Calculated properties

(112)-oriented Ru$_{2}$Cr$_{2}$La$_{3}$SrO$_{12}$ surface [P1] by r²SCAN → surface energy σ 1.41 J m-2
In3Nb2O4 [R-3m] by r2SCAN+rVV10 → magnetic moment per atom 0.00 μB per atom
Mo$_{3}$Mg$_{2}$O$_{8}$ [P6$_{3}$mc], compare: mixture by BEEF-vdW → DFT formation energy E$_{form}$ (BEEF-vdW) -2.223 eV atom⁻¹, BEEF-vdW ensemble standard deviation of the formation energy 0.275 eV atom⁻¹, ensemble spread of the energy of decomposition into competing phases 43 meV atom⁻¹, ensemble fraction with E < E(competing-phase mixture) 100 %
ordered In$_{0.5}$Ga$_{1.5}$O$_{3}$ [P$\bar{1}$] by HSE06 → calculated direct band gap 3.78 eV, calculated E$_{g}$ (with SOC) 3.76 eV, ρ$_{calc}$ 6.12 g/cm^3, formation energy with respect to competing phases 12 meV atom⁻¹; vs experimental value: In0.5Ga1.5O3 (alloy, monoclinic beta-Ga2O3 type (dominant), C2/m): band gap 4.55 eV (film)
GaCo$_{2}$Ge [P2$_{1}$] by r²SCAN → magnetic moment per atom 0.29 μB per atom
KRe8Te8Se8Cl31 [P1] by DD-r2SCANH with spin-orbit coupling → DD-r2SCANH minimum direct gap minus fundamental gap 0.00 eV
CsBaTa2O6F [P4/mmm] by r²SCAN → average volume per atom 16.3 Å3/atom
In4AsP3 [P-43m] by r2SCAN+rVV10 → ρ$_{calc}$ 4.98 g/cm^3, formation energy with respect to competing phases 4 meV atom⁻¹, E$_{coh}$ 3.39 eV atom⁻¹